Simulation summary

[DFT-LDA] B2 CaTl: calculated bandgap energy = 0.00 eV
[MACE-MPA-0 (machine-learned potential)] VO2 (vanadium(IV) oxide) in I4_1/amd: average volume per atom = 11.6 Å³/atom [expt.: VO2 (P21/c): volume 9.84 Å³/atom (diffraction)]
[DFT-LDA] MoReP2Cl2 in Cm, under biaxial strain of -1.5% in the (100) plane: density of states within about 0.2 eV of the Fermi energy = 0.479 states/eV per atom
[DFT (PBEsol)] anatase-type ZrO2 in I41/amd: electron band mass = 0.60 m_0
[PBEsol0] cubic perovskite lead hafnium oxide, geometry optimized under 4 GPa from a Pmmm cell (remark: doubtful: it includes the strain energy of another functional's geometry): enthalpy difference with respect to the Pm-3m structure = 0.01 meV per atom
[r2SCAN meta-GGA] RbAgI2 in P-3m1, in the RbAgBr2 lattice: calculated direct gap Eg,dir = 3.119 eV
[HSE06@PBE] TeI, sheet, -0.75% biaxial strain in its plane: calculated direct gap Eg,dir = 1.504 eV
[DFT (PBE)] CuZnNI in R3m: average volume per atom = 18.0 Å³/atom
[AM05] alpha-bismuth(I) iodide in C2/m, input structure: variant 2 in space group C2/m: calculated bandgap energy = 0.53 eV [expt.: band gap 0.17 eV (roughly, a direct gap, at 80 K, by angle-resolved photoemission, on a single crystal)]
[PET-OMat-S (machine-learned potential)] AgCuNiSn in Pmm2: Voigt–Reuss–Hill shear modulus = 21.67 GPa, Young's modulus (Voigt–Reuss–Hill average) = 60.96 GPa, Voigt-Reuss-Hill Poisson ratio ν_VRH = 0.406, polycrystalline longitudinal sound velocity = 3.832 km/s, polycrystalline transverse sound velocity = 1.522 km/s, Debye temperature derived from elastic moduli = 206.0 K
[DFT-LDA] α-stannous sulfide, +2.4% equibiaxial strain in (100), other strain components zero: strain-induced change in total energy = 8.654 meV per atom, mean in-plane stress (negative in compression) = 2.327 GPa
[DFT (PBEsol)] Ni6Ge2P in P-62m: average volume per atom = 11.4 Å³/atom
[PET-OMat-S (machine-learned potential)] HfTi2O6 in C2, sheared by +1.5% between the [010] and [100] axes: strain-induced change in total energy = 0.259 meV per atom, σ_shear = 0.251 GPa
[DFT (PBE)] HfZrSi2O8 in I-4m2: average volume per atom = 11.1 Å³/atom
[r2SCAN meta-GGA] wurtzite cadmium monosulfide in P6_3mc: lattice constant a = 4.168 angstrom, c = 6.773 angstrom, D_calc = 4.710 g/cm^3, average distance from each atom to its closest neighbor = 2.547 angstrom [expt.: a = 4.16, c = 6.76 Å (wurtzite, 300 K), density 4.826 g/cm³ (hexagonal, single crystal, 298 K)]
[DFT-LDA] α-cobalt metal in P6_3/mmc: magnetic moment = 1.52 Bohr magnetons per atom [expt.: saturation moment per atom 1.7 μB (0 K)]
[PET-OMat-S (machine-learned potential)] NbSi4C5 in P3m1: K0 = 198 GPa
[LDA (VWN)] CoPtNi2Si4 in P2_1/m, +1.6% equibiaxial strain in (001), other strain components zero: density of states within about 0.4 eV of the Fermi energy = 0.319 states/eV per atom
[MACE-MPA-0+D3(BJ) (machine-learned potential)] monoclinic indium digermanate, [001] axis strained uniaxially by +1.2%: average volume per atom = 13.3 Å³/atom [expt.: unstrained In2Ge2O7 (C2/m): volume 12.73 Å³/atom (300 K, diffraction)]
[SCAN] 1T-palladium ditelluride: calculated bandgap energy = 0.00 eV [expt.: band gap 0 eV (a metal, no gap)]
[PBE+D3(BJ)] NbMoS4 in P-6m2: average volume per atom = 18.0 Å³/atom
[DFT (PBE)] Mn2Fe2Hg9 in I-43m: magnetic moment = 0.92 Bohr magnetons per atom
[DFT (PBEsol)] ZrW2NbC4 in Pmm2, P = 5 GPa: density of states within about 0.2 eV of the Fermi energy = 0.611 states/eV per atom
[r2SCAN meta-GGA] Au9InSn2 in P2: shortest In–X distance (X in the first shell) = 2.883 angstrom, d_max from In to its first coordination shell = 3.117 angstrom
[r2SCAN meta-GGA] In2AlP3 in P3m1: calculated bandgap energy = 1.56 eV
[DFT (PBEsol)] NaZn2Al2 in I4/mmm: density of states within about 0.2 eV of the Fermi energy = 0.337 states/eV per atom
[revPBE] α-manganous sulfide in Fm-3m, P = 12 GPa (remark: not the ground state; without LO-TO splitting): ω_max(Γ) = 287 1/cm [expt.: MnS (rock salt, Fm-3m) at ambient pressure: highest zone-centre phonon 185 cm⁻¹ (infrared reflectance)]
[DFT-LDA] Ti3Co3GeSi2 in P-6: E_f = -0.85 eV per atom
[PW91] rock-salt indium mononitride, under biaxial strain of +1.6% in the (001) plane: strain-induced change in total energy = 4.982 meV per atom, mean in-plane stress (negative in compression) = 3.713 GPa
[PET-OMat-S (machine-learned potential)] PtCo2Si6 in Immm: Voigt–Reuss–Hill shear modulus = 46.85 GPa, Young's modulus (Voigt–Reuss–Hill average) = 128.5 GPa
[EAM (force field)] FePd2Pt in Pmmm, [010] axis strained uniaxially by -1.6%: strain-induced change in total energy = 1.235 meV per atom, stress along the uniaxial loading direction (positive for tension) = -1.731 GPa
[r2SCAN meta-GGA] ordered Sn0.25Si0.625Ge0.125 in P3m1, [11-20] axis strained uniaxially by -1%: lattice constant a = 4.055 angstrom, c = 13.40 angstrom, D_calc = 3.946 g/cm^3, average distance from each atom to its closest neighbor = 2.446 angstrom, shortest Si–X distance (X in the first shell) = 2.381 angstrom, d_max from Si to its first coordination shell = 2.599 angstrom